Computed values

formula; space group; case; method; result; expt.
ordered GaTa₀.₂₅Nb₀.₇₅O₄; C2; ε_[001] = -2.4%, uniaxial; HSE06 hybrid DFT; "cell parameter a 9.133 Å; unit cell dimension b 11.21 Å; unit-cell parameter c 6.565 Å; density ρ 6.586 g/cm^3; average nearest-neighbor distance 1.907 Å; minimum distance from Nb to its nearest neighbors 1.879 Å"; -
C₆H₄BrNO₂; P1; under 2 GPa pressure; r2SCAN+D3(BJ); "cell parameter a 3.547 Å; unit cell dimension b 6.802 Å; unit-cell parameter c 6.978 Å; density ρ 2.326 g/cm^3; average nearest-neighbor distance 1.216 Å; mean radius of the first coordination shell around the bromine site 1.872 Å"; -
C10H8Cl2AgI2N2; P-1; -; r2SCAN+D3(BJ); "cell parameter a 4.036 Å; unit cell dimension b 8.422 Å; unit-cell parameter c 10.21 Å; density ρ 2.860 g/cm^3; average nearest-neighbor distance 1.365 Å; minimum distance from Cl to its nearest neighbors 2.485 Å"; -
C₂₀H₂₀F₆O₄PS₁₂; P1̄; ε_[010] = -0.75%, uniaxial; r2SCAN+D3(BJ); "cell parameter a 5.701 Å; unit cell dimension b 8.824 Å; unit-cell parameter c 15.91 Å; density ρ 1.930 g/cm^3; average nearest-neighbor distance 1.326 Å; minimum distance from H to its nearest neighbors 1.085 Å"; C20H20F6O4PS12 (P-1): a = 5.781, b = 9.22, c = 15.784 Å (single crystal, 293 K, single-crystal X-ray diffraction, on the paper's own axes)